{"formula": "In4Se3S", "sg": "P3m1", "xc": "PET-MAD-S 1.6+D3(BJ) (machine-learned potential)", "elastic constant C44 [GPa]": 9.87}
{"formula": "Li₂ZnV₂O₇", "sg": "#113", "xc": "PBE+U", "volume [Å³ per atom]": 15.8}
{"formula": "δ-WN", "sg": "P-6m2", "xc": "LDA", "density of states within about 0.2 eV of the Fermi level [states/eV per atom]": 0.482, "mean Fermi velocity [10⁵ m/s]": 7.378}
{"formula": "Mn₂P (dimanganese phosphide)", "sg": "#189", "xc": "SevenNet-0 (machine-learned potential)", "volume [Å³ per atom]": 11.6, "lab value": "volume = 12.26 Å³/atom (diffraction)"}
{"formula": "cubic perovskite calcium hafnium oxide", "sg": "#221", "xc": "r²SCAN", "remark": "doubtful: it includes the strain energy of another functional's geometry", "formation energy [eV per atom]": -3.59, "lab value": "CaHfO3 (Pnma): formation enthalpy = -433 kcal/mol, or -3.755 eV/atom (298 K)"}
{"formula": "TiNb₃Ru₈", "sg": "#115", "xc": "PBE", "volume [Å³ per atom]": 15.6}
{"formula": "cubic cadmium(II) sulfide", "sg": "#216", "xc": "PBE", "volume [Å³ per atom]": 25.9, "lab value": "volume = 24.81 Å³/atom (diffraction)"}
{"formula": "HfGeSi₄N₈", "sg": "#6", "case": "(001)-plane biaxial strain: +1.2%", "xc": "HSE06@PBE", "theoretical smallest direct gap [eV]": 4.356}